Calculated properties

Compound & Space group & Case & Theory & Remark & Result & experimental value \\
\hline
orthorhombic ordered CdS0.5Se0.5 & Fddd & - & DFT (PBEsol) & doubtful: it relaxed to a cell whose proportions differ from the given one's by over 8% & V/N 21.1 A^3/atom & - \\
orthorhombic AgHgSI & Pmma & +0.8% biaxial strain in the (001) plane & DFT (r2SCAN) & - & theoretical energy band gap 1.62 eV & - \\
Ta2Nb2Ru5Co & C2/m & - & hybrid DFT (HSE06) & - & theoretical energy band gap 0.00 eV & - \\
cubic MnRhCoGe & F-43m & - & DFT (PBEsol) & - & polycrystalline Poisson's ratio ν (Hill average) 0.337; vL (polycrystal) 5.820 km s⁻¹; speed of sound (shear waves, polycrystal) 2.883 km s⁻¹; Debye temperature (elastic) 415.2 K & - \\
orthorhombic Sc4SnSe3 & Cmmm & on the lattice of Sc4GeSe3 & DFT (LDA) & - & N(E) within ~0.2 eV of EF 0.452 states/eV per atom & - \\
monoclinic C2H6Hg & P2_1/c & - & AM05 & doubtful: it includes the strain energy of another functional's geometry & formation energy per atom -0.02 eV per atom & - \\
monoclinic antimony pentachloride & P2_1/c & - & r2SCAN+D3(BJ) & - & V/N 27.4 A^3/atom & volume 27.27 Å³/atom (diffraction) \\
tetragonal Y12AlSn3 & P4/mmm & on the lattice of La12AlSn3 & DFT (PBEsol) & - & N(E) within ~0.4 eV of EF 1.360 states/eV per atom & - \\
triclinic ZrVMo2N4 & P-1 & - & r2SCAN+rVV10 & - & V/N 10.2 A^3/atom & - \\
AlCo3 & Pm-3m & +3% biaxial strain in the (001) plane & SCAN & - & N(E) within ~0.2 eV of EF 0.472 states/eV per atom; avg. Fermi velocity vF 4.476 10⁵ m/s; spin polarization P close to the Fermi level -38.69 %; largest local spin magnetic moment μ_spin 1.899 μ_B; ΔE vs. the undeformed cell 5.356 meV per atom; average in-plane stress (σxx + σyy)/2 (tensile > 0) -17.85 GPa & - \\
tetragonal TaAg8 & I4/mmm & - & LAK & - & N(E) within ~0.2 eV of EF 0.384 states/eV per atom & - \\
tetragonal carbon ditelluride & P4_2/mnm & at 2 GPa & HSE06+D3(BJ) & - & theoretical minimum direct band gap 1.583 eV & - \\
orthorhombic lutetium tantalate & Cmc2_1 & - & TASK & - & orientationally averaged effective hole mass (harmonic average) 1.786 m_0 & - \\
tetragonal V4Co5Bi5 & I-4 & on the lattice of V4Co5Sb5 & hybrid DFT (HSE06) & - & theoretical minimum direct band gap 1.657 eV & - \\
C7H10O5 & P21 & at 1 GPa & r2SCAN+D3(BJ) & - & theoretical energy band gap 4.90 eV & - \\
triclinic ordered Ba2Sn0.75Ge0.25P2 & P1 & - & DFT (r2SCAN) & - & lattice parameter along the a axis 7.671 Å; unit cell dimension b 8.763 Å; length of lattice vector c 9.723 Å; theoretical density 4.671 g/cm³; avg. NN distance rNN 2.743 Å; shortest P–neighbor distance in the first coordination shell 2.304 Å & - \\